Simulation summary

A Bi dopant on a Pd site in Pd3In7 (space group Im-3m, #229) (1/12 substitution) was studied in vdW-DF2 (remark: doubtful), where its substitution energy equals 1.81 eV.
YFBr2 (space group Immm, #71) was studied in HSE06+D3, where its lattice constant a equals 4.112 Å, its lattice constant b equals 4.312 Å, its lattice constant c equals 13.35 Å, its density equals 3.755 g/cm³, its mean distance to the nearest neighbour equals 2.481 Å and its mean spacing of the layers equals 6.677 Å.
a (110)-oriented Ag4CuIn surface (space group P4/mmm, #123) (d_slab = 8.4 Å) was studied in HISS, where its work function equals 4.22 eV.
AuGaBrI3 (space group P1, #1) was studied in r²SCAN+D3(BJ), where its volume equals 37.0 Å³ per atom.
Within DFT (r2SCAN), ordered PbSe0.5Te0.5 (space group Pmm2, #25) is found to have a volume of 32.8 Å³ per atom.
Within OFR2, a (101)-oriented ordered Ta1.5Nb0.5Mn surface (space group P4/mmm, #123) (d_slab = 11.7 Å) is found to have a density of states within about 0.2 eV of the Fermi level of 0.898 states/eV per atom.
Ta9Pd25Si2 (space group C2, #5) (large pair separation) was studied in hybrid DFT (HSE06), where its density of states within about 0.4 eV of the Fermi level equals 0.384 states/eV per atom.
Within HSE12s, BaSr2TeS2 (space group Cc, #9) is found to have a volume of 32.7 Å³ per atom.
Within DFT (r2SCAN), a Si dopant on an In site in Sr3InCrO6 (space group R-3c, #167) (1/4 substitution) (remark: not the ground state; doubtful: the moment doesn't fit the electron count, so bands are partly filled on this k-mesh) is found to have a net spin moment of the cell of 11.96 μB and a largest spin moment on one atom of 2.520 μB.
Within DD-PBE0, scheelite-type CaMoO4 is found to have a theoretical widest gap near the Fermi level of 5.815 eV and a theoretical gap between filled and empty levels of 5.815 eV. Experimentally, it has a band gap of 3.79 eV (tetragonal scheelite, powder, UV-vis diffuse reflectance).
La2Rh5B4 (space group Fmmm, #69) was studied in WC, where its density of states within about 0.4 eV of the Fermi level equals 0.362 states/eV per atom.
Within OFR2, VSnS4 (space group P21/c) (remark: doubtful: it includes the strain energy of another functional's geometry) is found to have an energy of formation of -0.56 eV per atom.
Within PET-OMat-S (machine-learned potential), an I dopant on a Te site in Cd2Zn2Se3Te (space group C2, #5) (1/4 substitution) is found to have a substitution energy of 0.31 eV.
Within Stillinger-Weber (force field), Cd8S6TeSe (space group Pm, #6) is found to have a transverse speed of sound in a polycrystal of 2.645 km/s and an elastic Debye temperature of 294.0 K.
Within DFT (PBEsol), a neutral Ga-site vacancy (5-fold site) in Ca2Rh4InGa3 (space group P-4m2, #115) (30-atom cell, chemical potentials of the pure elements) is found to have a defect formation energy of 2.41 eV.
A Na dopant on a Cu site in Cu2GeS3 (space group Imm2, #44) (doped with 25% sodium) was studied in r²SCAN+D3(BJ), where its density of states within about 0.4 eV of the Fermi level equals 0.091 states/eV per atom.